## hexagonal cesium titanium bromide (CsTiBr3) (P63/mmc), uniaxially strained by +1% along [1-100]
PBE results
cell volume per atom: 33.4 Å^3/atom
measured: unstrained CsTiBr3 (P63/mmc): volume = 32.27 Å³/atom (diffraction)

## hexagonal Hf3P2S3 (P-62m)
MACE-MPA-0 (machine-learned potential) results
cell volume per atom: 19.0 Å^3/atom

## trigonal magnesium cadmium zinc telluride (MgCdZnTe3) (P3m1), biaxially strained by +0.5% in the (0001) plane
PBE results
cell volume per atom: 33.6 Å^3/atom

## rhombohedral GeSi3 (R3m)
PBE results
cell volume per atom: 21.3 Å^3/atom